## ilmenite-type magnesium titanate
HSE06 results
theoretical lowest direct bandgap: 5.33 eV
experiment: band gap = 3.7 eV (298 K)

## TlInSe2 (thallium indium diselenide) in P6_3/mmc
HSE06 results
theoretical lowest direct bandgap: 1.25 eV
experiment: TlInSe2 (TlSe type, I4/mcm): smallest direct gap = 1.36 eV (single crystal, forbidden direct transition fit, optical absorption)

## Cu2CsSb in Fd-3m
HSEsol results
theoretical lowest direct bandgap: 1.97 eV
density: 3.71 g/cc
energy above the convex hull of competing phases: 322 meV/atom

## Cs2AuO in Pnnm
HSE06 results
theoretical lowest direct bandgap: 2.65 eV

## FeCa4O5 in Cm
r2SCAN+U results
theoretical lowest direct bandgap: 1.95 eV

## GeSi2O6 in I-42d
HSE06 results
theoretical lowest direct bandgap: 7.03 eV

## K3As2F9 in R32
HSE06 results
theoretical lowest direct bandgap: 6.37 eV

## PaO2Cl in P2_1/c
r2SCAN results
theoretical lowest direct bandgap: 2.53 eV

## AgF2 in P41212
HSE06 results
theoretical lowest direct bandgap: 2.68 eV
density: 5.39 g/cc
experiment: AgF2 (alpha-AgF2, Pbca): band gap = 2.2 eV (ceramic, spectroscopic ellipsometry); AgF2 (orthorhombic, Pbca): density = 5.942 g/cm³

## CuAgBr4 in P-1
HSE06 results
theoretical lowest direct bandgap: 0.69 eV

## BiSrO2Br in Cmcm
r2SCAN+rVV10 results
theoretical lowest direct bandgap: 3.94 eV

## Cs3SbS2F4 in Cm
r2SCAN+rVV10 results
theoretical lowest direct bandgap: 2.00 eV